{"formula": "Li2CaGeO4", "sg": "I-42m", "case": "-1% biaxial strain in the (001) plane", "xc": "GW (G₀W₀@PBE)", "calculated band gap [eV]": 6.77}
{"formula": "CoCaCr4O8", "sg": "F-43m", "xc": "HSE", "remark": "not the ground state", "calculated band gap [eV]": 4.20}
{"formula": "Sr4ZrTi3O12", "sg": "Pmmm", "xc": "HSE", "calculated band gap [eV]": 3.54}
{"formula": "TiHfS6", "case": "sheet, strained +1% along both in-plane axes", "xc": "HSE", "calculated band gap [eV]": 1.54}
{"formula": "2H-GaCuO2", "case": "+2% (0001) biaxial strain", "xc": "RPBE", "calculated band gap [eV]": 0.97, "experiment": "unstrained GaCuO2 (delafossite): optical gap 3.6 eV (direct absorption edge)"}
{"formula": "CuCl", "sg": "Fm-3m, #225", "xc": "HSE", "calculated band gap [eV]": 2.19, "experiment": "CuCl (F-43m): band gap 3.35 eV"}
{"formula": "ZnY2Se4", "sg": "P3m1, #156", "case": "at 1.5 gigapascals", "xc": "optB88-vdW", "calculated band gap [eV]": 0.39}
{"formula": "Sn2TiZrTe8", "sg": "P2/m, #10", "xc": "PBE+D3(BJ)", "calculated band gap [eV]": 0.00}
{"formula": "BN", "sg": "P6_3/mmc, #194", "xc": "PBE0@PBE", "calculated band gap [eV]": 5.60, "experiment": "band gap 6.5 eV (hexagonal, approximate value)"}
{"formula": "GeTiO4", "sg": "F-43m, #216", "xc": "B3LYP", "calculated band gap [eV]": 6.24}
{"formula": "LuGa3", "sg": "Pm-3m", "xc": "PBE+D4", "calculated band gap [eV]": 0.00, "experiment": "band gap 0 eV (a metal, no gap)"}
{"formula": "Ta2HfC3", "sg": "P-3m1, #164", "case": "uniaxial [1-100] strain of -1.5%, laterally clamped", "xc": "DFT-LDA", "calculated band gap [eV]": 0.00}
{"formula": "TiHfCSi", "sg": "R3m, #160", "case": "+3% (0001) biaxial strain", "xc": "GGA-PBE", "calculated band gap [eV]": 0.00}
{"formula": "Li4PCl", "sg": "R-3m, #166", "case": "(0001) in-plane biaxial strain of -4.5%, no out-of-plane cell relaxation", "xc": "GGA-PBEsol", "calculated band gap [eV]": 0.56}
{"formula": "GeSiO4", "sg": "I-4, #82", "case": "(110) in-plane biaxial strain of +2.4%, no out-of-plane cell relaxation", "xc": "GGA-PBE", "calculated band gap [eV]": 5.13}
{"formula": "SrLaGaO4", "sg": "I4mm", "case": "+0.75% biaxial strain in the (110) plane", "xc": "HSE06@PBE", "calculated band gap [eV]": 5.24}
{"formula": "NbTaK2O6", "sg": "P4/mmm, #123", "case": "uniaxial [100] strain of +4.5%, laterally clamped", "xc": "GGA-PBEsol", "calculated band gap [eV]": 1.50, "experiment": "unstrained KTa0.5Nb0.5O3 (alloy): band gap 3.6 eV"}
{"formula": "W2SSe3", "sg": "P3m1", "case": "-0.75% uniaxial strain along [1-100]", "xc": "GW (G₀W₀@PBEsol)", "calculated band gap [eV]": 1.37}
{"formula": "Sb2O3", "sg": "P-42_1c, #114", "xc": "HSE06@PBE", "calculated band gap [eV]": 2.79, "experiment": "Sb2O3 (phase not stated): band gap 4.2 eV"}
{"formula": "NiCoFe2B2", "sg": "Fmm2, #42", "case": "(001) in-plane biaxial strain of +2.25%, no out-of-plane cell relaxation", "xc": "revPBE", "calculated band gap [eV]": 0.00}
{"formula": "InBAs2", "sg": "P-4m2, #115", "case": "(001) in-plane biaxial strain of +4.5%, no out-of-plane cell relaxation", "xc": "r²SCAN", "calculated band gap [eV]": 0.00}
{"formula": "zinc-blende GaP", "sg": "F-43m, #216", "xc": "HSEsol", "calculated band gap [eV]": 2.19, "experiment": "band gap 2.26 eV (300 K)"}
{"formula": "NiAs-type MnSe", "xc": "HSE", "calculated band gap [eV]": 1.85, "experiment": "MnSe (NaCl type, Fm-3m): band gap 2.5 eV"}
{"formula": "alpha-cristobalite SiO2", "xc": "WC", "calculated band gap [eV]": 5.66, "experiment": "SiO2 (phase not stated): band gap 9.0 eV (indirect)"}